| Compound | Space group | System | expt. | Method | Result |
|---|---|---|---|---|---|
| Cs2Pb2Cl3Br3 | P4mm | - | - | PBEsol | density 4.479 g/cm³; mean distance to the nearest neighbour 3.076 Å; lattice constant a 5.749 Å; lattice constant c 11.51 Å |
| KScPb2O6 | Amm2 | - | - | PBE | density 6.160 g/cm³; mean distance to the nearest neighbour 2.186 Å; lattice constant a 8.547 Å; lattice constant b 5.965 Å; lattice constant c 6.287 Å; mean distance from the Pb site to its 4 nearest neighbours 2.150 Å |
| elpasolite Cs2LiLaCl6 | Fm-3m | - | a = 10.724 Å (elpasolite (cubic K2NaAlF6 type), powder X-ray diffraction); Cs2LiLaCl6 (elpasolite, Fm-3m): density 3.3 g/cm³ (single crystal, Ce-doped) | PBE | density 3.255 g/cm³; mean distance to the nearest neighbour 2.893 Å; lattice constant a 10.84 Å; mean distance from the Cl site to its 2 nearest neighbours 2.710 Å |
| Sr3Zr2TiO9 | Cmmm | - | - | PBEsol | density 5.284 g/cm³; mean distance to the nearest neighbour 2.118 Å; lattice constant a 5.727 Å; lattice constant b 17.28 Å; lattice constant c 4.047 Å; mean distance from the Sr site to its first shell of neighbours 2.693 Å |
| Cr3TiSi4 | R3 | - | - | PBEsol | density 5.243 g/cm³; mean distance to the nearest neighbour 2.338 Å; lattice constant a 6.513 Å; lattice constant c 8.178 Å; mean distance from the Ti site to its 13 nearest neighbours 2.663 Å |
| α-scandium | - | - | density 3 g/cm³ (α, 300 K), a = 3.31 Å (hcp) | PBEsol | density 3.157 g/cm³; mean distance to the nearest neighbour 3.168 Å; lattice constant a 3.279 Å; lattice constant c 5.079 Å; mean distance from the Sc site to its 12 nearest neighbours 3.223 Å |
| ZrTi2NbSi8 | Amm2 | - | - | PBEsol | density 4.760 g/cm³; mean distance to the nearest neighbour 2.511 Å; lattice constant a 7.182 Å; lattice constant b 3.555 Å; lattice constant c 13.79 Å; mean distance from the Zr site to its 10 nearest neighbours 2.748 Å |
| SrRu2HfO6 | Fm-3m | - | - | PBEsol | density 8.105 g/cm³; mean distance to the nearest neighbour 2.093 Å; lattice constant a 7.733 Å; mean distance from the Hf site to its 12 nearest neighbours 2.734 Å |
| hafnium lead carbide MAX phase | - | - | a = 3.358 Å (powder) | PBE | density 13.12 g/cm³; mean distance to the nearest neighbour 2.508 Å; lattice constant a 3.379 Å; lattice constant c 14.75 Å; mean distance from the Pb site to its 12 nearest neighbours 3.271 Å |
| ordered Si0.5Ge0.5 | Pm | - | - | PBE | density 3.786 g/cm³; mean distance to the nearest neighbour 2.406 Å; lattice constant a 6.867 Å; lattice constant b 3.972 Å; lattice constant c 6.867 Å; β of the conventional cell 109.4 ° |
| Sr2AlNbO6 | P4/mmm | - | - | PBEsol | density 5.434 g/cm³; mean distance to the nearest neighbour 2.078 Å; lattice constant a 3.921 Å; lattice constant c 7.775 Å; mean distance from the Nb site to its 6 nearest neighbours 1.957 Å |
| In2GaP3 | Cm | Cm order | - | LDA | density 4.721 g/cm³; mean distance to the nearest neighbour 2.412 Å; lattice constant a 6.960 Å; lattice constant b 12.06 Å; lattice constant c 6.971 Å; β of the conventional cell 109.4 ° |
| RuAl2N3 | Pmmn | - | - | PBEsol | density 6.212 g/cm³; mean distance to the nearest neighbour 2.009 Å; lattice constant a 2.868 Å; lattice constant b 4.150 Å; lattice constant c 8.850 Å; mean distance from the Ru site to its 6 nearest neighbours 2.152 Å |
| ordered Mg0.25Zn0.75O | Pmc2_1 | Pmc21 ordering, 42% unlike pairs | - | PBE | density 4.783 g/cm³; mean distance to the nearest neighbour 1.994 Å; lattice constant a 3.297 Å; lattice constant b 11.37 Å; lattice constant c 5.269 Å |
| gamma-silicon nitride | - | biaxially strained by -0.8% in the (110) plane | unstrained Si3N4 (γ, spinel, Fd-3m): density 4.03 g/cm³ | r2SCAN | density 4.088 g/cm³; mean distance to the nearest neighbour 1.792 Å; shortest distance from Si to its first shell of neighbours 1.759 Å; longest distance from Si to its first shell of neighbours 1.873 Å; strain normal to the (110) plane 0.248 % |
| Al4Sb3As | P-43m | - | - | PBE | density 3.994 g/cm³; mean distance to the nearest neighbour 2.594 Å; lattice constant a 6.108 Å; mean distance from the Sb site to its 4 nearest neighbours 2.681 Å |